Computed values

[HSE06 hybrid DFT] Ga4V2Ca in I4/mmm, no. 139: C33 = 251.8 GPa, C44 = 70.25 GPa, ν (Hill average) = 0.216, v_L (polycrystal) = 5.920 km/s, isotropic aggregate V_S = 3.561 km/s, Debye temperature Θ_D from the average sound velocity = 462.8 K
[HSE06 hybrid DFT] V2HfTa3C6 in P4mm, no. 99: E_form = -0.66 eV/atom
[PET-OMAD-S (machine-learned potential)] InK2CsCl6 in R-3, no. 148: E_form = -1.69 eV/atom
[PET-OMat-S (machine-learned potential)] ordered MgTe0.25Se0.75 in P6_3mc, no. 186: orientation-averaged phonon thermal conductivity at room temperature = 8.159 W/m-K, κ_L (⊥ c, 300 K) = 7.645 W/m-K, κ_L,c(300 K) = 9.188 W/m-K, mean phonon thermal conductivity κ_ph at room temperature, excluding phonon-isotope scattering = 8.551 W/m-K
[vdW-DF3-opt2] InMg2NaSe4 in I-42m, no. 121: C44 = 17.48 GPa, ν (Hill average) = 0.371, v_L (polycrystal) = 3.813 km/s, isotropic aggregate V_S = 1.728 km/s, Debye temperature Θ_D from the average sound velocity = 190.1 K
[DFT (PBEsol)] PtK2F4Cl2 in I4/mmm, no. 139 (remark: doubtful): harmonic mean of the directional hole effective masses = 2.105 m₀
[DFT (PBEsol)] AuLa2Sr in P4mm, no. 99: E_form = -0.33 eV/atom
[HSE06 hybrid DFT] AgCu2Y3 in P4/mmm, no. 123: calculated band gap = 0.00 eV
[SevenNet-l3i5 (machine-learned potential)] Ga2SiSe in I-42d, no. 122 (remark: without LO-TO splitting): highest-frequency Γ mode without LO–TO splitting = 367 cm^-1
[r2SCAN meta-GGA] PdK2Cl4 in P4/mmm, no. 123: theoretical density = 2.664 g/cm³, mean nearest-neighbour distance = 2.578 Å, lattice constant a = 7.062 Å, c-axis lattice parameter = 4.080 Å, mean bond length between the Pd site and its 4 nearest neighbours = 2.317 Å [observed: density 2.67 g/cm³ (flotation), a = 7.05, c = 4.1 Å (K2PtCl4 type)]
[DFT (PBEsol)] ordered HgSi0.25Ge0.75 in R3m, no. 160: E_form = 0.26 eV/atom
[DFT (PBEsol)] ordered ScP0.25Sb0.75 in Cmmm, no. 65 (remark: without LO-TO splitting): highest-frequency Γ mode without LO–TO splitting = 271 cm^-1
[MS0] As2Se5 in Fdd2, no. 43 (remark: doubtful): CBM effective mass = 1.31 m₀
[r2SCAN meta-GGA] CdCu2SiS4 in Pmn2_1, no. 31, at a pressure of 5 GPa: longest Cd bond length in the first coordination shell = 2.513 Å, volume change = -5.315 %
[DFT (PBEsol)] A-Gd2O3, (10-10) biaxial strain, ε = -2.4%: atomic volume = 13.6 Å3/atom [observed: unstrained Gd2O3 (Ia-3): volume 15.70 Å³/atom (diffraction)]
[MACE-MPA-0 (machine-learned potential)] Sc2MoC2 in C2/c: atomic volume = 13.8 Å3/atom
[rMS-RPBEl] ZnCuAuHf in F-43m, no. 216: E_form = -0.37 eV/atom
[HSE06 hybrid DFT] In2Te in R-3m, no. 166, at a pressure of 8 GPa: DOS within ~0.2 eV of E_F = 0.322 states/eV per atom
[SevenNet-0 (machine-learned potential)] Heusler SnRh2Mn in Fm-3m, no. 225: frequency of the lowest Γ-point optical mode (negative values denote imaginary frequencies) = 90.51 cm^-1
[BLYP] Co2ZrP2 in I4/mmm, no. 139: atomic volume = 13.5 Å3/atom
[MACE-MPA-0+D3(BJ) (machine-learned potential)] bismuthinite (Bi2S3): atomic volume = 24.4 Å3/atom [observed: volume 25.36 Å³/atom (diffraction)]
[DFT-LDA] Ga2Fe2S5 in P-3m1, no. 164, +2.4% axial strain along [11-20] at fixed cross-section (remark: not the ground state): net magnetic moment μ = 0.82 μB/atom
[HSE06 hybrid DFT] Pb2Zn2Se3Te in C2: calculated minimum direct energy gap = 1.938 eV
[DFT (PBEsol)] Au2GeSe2Te in Imm2, no. 44: DOS within ~0.2 eV of E_F = 0.200 states/eV per atom
[SevenNet-0+D3(BJ) (machine-learned potential)] Ti3SeO5 in P31m, no. 157 (remark: without LO-TO splitting): highest-frequency Γ mode without LO–TO splitting = 522 cm^-1
[DFT (PBEsol)] Au2InSb in R-3m, no. 166, under uniaxial strain of +0.8% in the [1-100] direction (remark: without LO-TO splitting): highest-frequency Γ mode without LO–TO splitting = 125 cm^-1
[RPA@r2SCAN] ZrSc3 in P-6m2, no. 187 (remark: doubtful: it includes the strain energy of another functional's geometry): E_form = 0.02 eV/atom
[PBEsol+SOC] Au8Sn in I4/mmm, on the lattice of Pt8Sn: calculated band gap = 0.00 eV
[vdW-DF2] Li5Se in P-62m, no. 189: atomic volume = 17.7 Å3/atom
[r2SCAN meta-GGA] LaNi4In in F-43m: DOS within ~0.2 eV of E_F = 0.568 states/eV per atom
[MACE-MPA-0 (machine-learned potential)] ordered In0.4Ga0.6P0.4As0.6 in Imm2, no. 44: frequency of the lowest Γ-point optical mode (negative values denote imaginary frequencies) = 52.05 cm^-1
[PET-OMat-S (machine-learned potential)] BaTe3 in C2/m, no. 12: E_form = -0.86 eV/atom